First-principles data

PBE gives tetragonal Al2NiMn [P4/mmm] a magnetic moment of 0.54 Bohr magnetons per atom. In the lab, Ni0.5Mn0.5Al (alloy, Pm-3m) shows a saturation moment per atom of 0.385 μB (4 K, vibrating sample magnetometry).
PBE gives a (001) film of CoPt (about 9 Å thick ({10-10} on the underlying hexagonal axes)) a magnetic moment of 1.21 Bohr magnetons per atom.
PBEsol gives hexagonal Fe3Ge2(11-20) [P-6m2] (7.9 Å slab) a magnetic moment of 1.12 Bohr magnetons per atom.
RPBE predicts that tetragonal CuFe(110) [P4/mmm] (5.2 Å slab) has a magnetic moment of 1.43 Bohr magnetons per atom.
PBE gives hexagonal PbCoMn(11-20) [P63/mmc] (9.0 Å slab) a magnetic moment of 1.66 Bohr magnetons per atom.
PBE gives tetragonal PdCo2(110) [I4/mmm] (9.4 Å slab) a magnetic moment of 1.37 Bohr magnetons per atom.
PBE+U gives monoclinic Cr2NiMgO8 [C2/m] a magnetic moment of 0.17 Bohr magnetons per atom.
PBEsol gives the (100) surface of Co6Pd [C2/m] (7.8 Å film) a magnetic moment of 1.56 Bohr magnetons per atom.
r2SCAN+rVV10 gives the (010) surface of NiNbO4 [P2/c] (10.9 Å film) a magnetic moment of 0.17 Bohr magnetons per atom.
HSEsol gives monoclinic CrTiS4 [P2/m] a magnetic moment of 0.38 Bohr magnetons per atom.
PBEsol gives orthorhombic Fe3W2MoGe2 [Pmmm] a magnetic moment of 0.84 Bohr magnetons per atom.
WC predicts that trigonal Cr2CN [P-3m1] has a magnetic moment of 0.21 Bohr magnetons per atom.
PBEsol predicts that the (0001) surface of C40 CrSi2 [P6222] (4.2 Å film) has a magnetic moment of 0.54 Bohr magnetons per atom.
PBEsol gives MoFe2B4 [Immm] a magnetic moment of 0.20 Bohr magnetons per atom.
HSEsol gives cubic europium(II) oxide (EuO) [Fm-3m] a magnetic moment of 3.50 Bohr magnetons per atom. Experimentally, it has a saturation moment per atom of 3.4 μB (ground state).
LDA predicts that tetragonal HgPt2Fe(110) [P4/mmm] (8.1 Å slab) has a magnetic moment of 0.92 Bohr magnetons per atom.